Simulation summary

- Sr (Im-3m): r2SCAN meta-GGA unit cell dimension a 4.817 angstrom; vs observed: a = 4.87 Å (β, bcc, phase stable above 547 C)
- clean (0001) surface of cobalt, reaction Ru(EtCp)2 → Ru(EtCp)* + EtCp* (Ru(EtCp)2 = bis(ethylcyclopentadienyl)ruthenium) at a full inhibitor layer of 3-hexyne (bound by hexyne → C6H9* + ½ H2; 3.4 per nm²), 1.47 nm² cell: rev-vdW-DF2//r2SCAN+rVV10 (remark: not checked against measurements; a surface atom is drawn up, over an unknown barrier; from a constrained structure, not a true saddle) TS energy relative to separated reactants 5.44 eV, surface reaction barrier starting from the adsorbed state 6.08 eV, ΔETS, inhibited minus uninhibited surface, each at its best site 5.83 eV
- clean monoclinic HfO2(-111), ordered monolayer of the alcohol C12H26O (R-OH → RO* + H*, R = dodecyl, H* on a surface anion), 4.58 molecules per nm², 2 per cell: optB88-vdW on rev-vdW-DF2 geometries (remark: this kind of calculation missed its lab check; such changes were mostly too negative; protons moved, so the layer isn't quite the equation's product) work function shift relative to the uncoated surface, from the vacuum potential step in the absence of band bending -1.66 eV
- 5-coordinate surface site on α-AlF3(01-12), reaction Al* + 3 F* + 3 HI(g) → Al vacancy + AlI3(g) + 3 HF(g) at a top Al atom (originally bonded to 5 F), 1.92 nm² cell: RPBE//r2SCAN+rVV10 (remark: r2SCAN+rVV10 missed its lab check on which materials etch) overall reaction energy per removed atom 4.06 eV
- reaction Ru(acac)3* → Ru(acac)2* + acac* on Ru(0001) precovered with 3.8 NH per nm², 1.59 nm² cell, acac: acetylacetonate: rev-vdW-DF2 (remark: this method missed its lab check on clean surfaces' barriers; the barrier may be too high, as the path starts above the reactants' lowest state; DFT didn't follow the whole path; the clean surface's value is doubtful) ΔETS relative to the clean surface (gas-phase reference for both) 1.19 eV
- B-doped wurtzite AlN with B on 8.33% of cation sites, (0001) film at -3% biaxial strain, one quasi-random Al44B4N48 cell: DFT-LDA (remark: the same calculation in r2SCAN+rVV10 missed its lab check) kt2 (electromechanical coupling) 2.3 %
- LuPd2Si2 (I4/mmm), r2SCAN structure: r2SCAN + Boltzmann transport with a constant relaxation time (remark: this method missed its lab check on Hall coefficients for a constant mean free path) ordinary low-field Hall coefficient RH for B ∥ a at 295 K (negative for electrons) 0.812 ×10⁻¹⁰ m³/C, ordinary weak-field Hall coefficient at 295 K with the field along the c axis (negative for electron-like carriers) -0.915 ×10⁻¹⁰ m³/C, orientation-averaged normal Hall coefficient at 295 K (low field, negative for n-type conduction) 0.236 ×10⁻¹⁰ m³/C
- zinc- and titanium-codoped wurtzite AlN, with 8.33% and 8.33% of cation sites occupied, respectively, (0001) film at -2% biaxial strain, one quasi-random Al40Zn4Ti4N48 cell: DFT (PBEsol) (remark: not checked against measurements) κ⊥ (static, perpendicular to c, fixed strain) 9.05, low-frequency dielectric constant for E ∥ c, clamped cell 11.47
- gaseous TiCl3I⁺, doublet, cation of: trichloroiodotitanium: ωB97X-D3(BJ) Hirshfeld charge q(Ti) 0.47 e, Hirshfeld net atomic charge on each chlorine 0.01 e, Hirshfeld charge q(I) 0.50 e, Hirshfeld Nα − Nβ for the Ti atom -0.01, minimum Cl atomic spin population (Hirshfeld) 0.01, highest Hirshfeld-partitioned spin population at a single Cl center 0.08
- amorphous sp²-bonded BN, one Kr atom, at one cell's bottleneck, in a ring of 9 B and 9 N atoms, centred 2.07 Å from the nearest atom of the undisturbed glass, closest contact Kr to N 2.60 Å: r2SCAN on r2SCAN+rVV10 geometries (remark: not checked against measurements; the glass is a bond-switching model; bonds of the glass change) activation energy of permeability (peak of the lowest-barrier path across the glass, gas-phase reference) 2.43 eV, diffusion barrier (highest point on the lowest-barrier path through the glass, relative to the lowest-energy site) 2.06 eV
- the reaction Ru(tmm)* → Ru(CH2C(CH)CH2)* + H* on Ru/Si-terminated CsCl-type RuSi(110), tmm: trimethylenemethane: harmonic transition-state theory on RPBE//rev-vdW-DF2 log10 of the forward rate coefficient in s⁻¹ at 200 °C 0.8, log10 of the forward rate coefficient in s⁻¹ at 300 °C 2.9, log10 of the forward rate coefficient in s⁻¹ at 400 °C 4.4, log10 of the site-normalized backward rate constant in s⁻¹ at unit coverages, 300 °C 5.2
- amorphous In-Ga-Zn oxide (In:Ga:Zn = 10:1:1), Zn atom (neighbours O at 1.91, 1.92, 2.01 and 2.04 Å; nearest metal In at 3.06 Å), defect-free, quenched sample 4: HSE06 ΔSCF on r2SCAN geometries (remark: not checked against measurements; a learned potential made the glass) Zn 2p chemical shift in binding energy, referenced to the average of all Zn sites in the defect-free film -0.03 eV
- dissociation of CF3OCF3 into CF3OCF2 and F in the gas phase, parent molecule: bis(trifluoromethyl) ether: PBE0-D3(BJ)//ωB97X-D3(BJ) (remark: not checked against measurements) bond dissociation energy at 0 K 5.22 eV
- neutral S atom interacting with a neutral Br atom in vacuum, lowest electronic state found, head-on collision, by centre-of-mass energy: scalar-relativistic CCSD(T) (remark: not checked against measurements) apsis of the collision at 1 eV 1.701 angstrom, apsis of the collision at 3 eV 1.629 angstrom, apsis of the collision at 10 eV 1.478 angstrom, apsis of the collision at 30 eV 1.281 angstrom, apsis of the collision at 100 eV 1.015 angstrom, apsis of the collision at 300 eV 0.749 angstrom
- Fe(OH) + O⁺ + 2e⁻ channel in the electron ionization of gas-phase FeO(OH): ωB97M-V//ωB97X-D3(BJ) (remark: not checked against measurements; a ground state's spin is unsure) thermochemical reaction threshold ΔE(0 K) 18.14 eV
- a free-standing (111) film of 2 cation layers cut from polar orthorhombic (Pca21) Hf0.5Zr0.5O2, polar axis c, Hf and Zr in alternate planes, with 4 × (O replaced by 2 F) on each face per 45 Å² cell: r2SCAN on r2SCAN+rVV10 geometries (remark: not checked against measurements) total energy of the corresponding bulk phase relative to the bulk m-phase (P21/c) 54.6 meV per cation
- Li atom dissolved interstitially in amorphous WO3, charge +1, mean over cells: r2SCAN meta-GGA (remark: a learned potential made the glass) QTAIM charge of Li at the start of migration 0.93 e, initial-state total magnetic moment for migration 0 Bohr magnetons, minimum Li–neighbour separation at the beginning of the migration path 1.91 angstrom, strain energy of the glass in the initial state of migration -0.12 eV
- Ba-substituted perovskite SrTiO3 (3 Ba on Sr sites per 4 formula units), lowest arrangement found, (001) film at -3% biaxial strain, space group P4mm, pseudocubic axes a ≤ b: DFT-LDA (remark: not checked against measurements; for one orientation of the dopants) unit-cell dimension a 3.807 angstrom, b-axis length 3.807 angstrom, c-axis lattice constant 4.094 angstrom, volume per formula unit 59.34 Å^3, average bond angle at the anions bridging octahedra 172.3 °
- third intermediate in the aqueous cleavage of the Si-N bond of Si(OSiH3)2(NH2)-NHSiH3 (a cluster model of silicon oxynitride) by HF2⁻, 3 further explicit waters, etchant at 1 mol/L, associative path; at this point: adduct: B3LYP-D4/C-PCM Si-N bond distance (bond to the leaving group) 1.944 angstrom
- CuAl2 (I4/mcm), Ta migration by the vacancy mechanism, on Al's site, paired with a vacancy of Al: RPBE on r2SCAN geometries (remark: the same calculation in r2SCAN missed its lab check) extrinsic diffusion activation energy (fixed vacancy concentration) 0.74 eV
- aqueous species Mo(OH)2(H2O)4⁺, octahedral, quartet: B3LYP-D4/C-PCM with no outer waters Mo–OH distance 2.020 angstrom, shortest Mo–O(water) distance 2.185 angstrom, maximum Mo–O(water) bond length 2.241 angstrom
- Al (Fm-3m), substitutional Cu-Cu pair on Al sites, 108-site supercell: PBEsol on rescaled r2SCAN geometries (remark: the same calculation in r2SCAN missed its lab check on indium's pairs in Cu and Ag; takes r2SCAN's k-mesh correction, which is too large for this functional; may not be converged with the k-mesh) binding energy Eb in the most energetically favorable arrangement identified (positive values indicate attraction) 0.068 eV
- NiAl (Pm-3m), (430) surface, unreconstructed, vicinal to (110), lowest-energy edge termination in PBEsol at midway chemical potentials, whose least coordinated atom is Al with 8 neighbours, with 0.5 more Al atoms per period than the crystal and its terraces would have: r2SCAN+rVV10 on rescaled PBEsol geometries (remark: not checked against measurements) workfunction 4.7 eV; vs observed: NiAl (Pm-3m): work function 4.8 eV (single crystal, (110) face)
- amorphous In-Ga-Zn oxide (In:Ga:Zn = 3:1:2), In atom (bonded to 6 O; to 5 O without the defect; 3.91 Å from the defect) at interstitial H (charge -1; as H on metal; nearest metals Ga at 1.6 Å, In at 2.2 Å, Zn at 3.2 Å, Zn at 3.3 Å and Zn at 3.3 Å): HSE06 on r2SCAN geometries (remark: such values missed their lab check, which had only other elements; a learned potential made the glass; usually not the lowest form at this charge) ¹¹⁵In quadrupolar coupling constant C_Q -199 MHz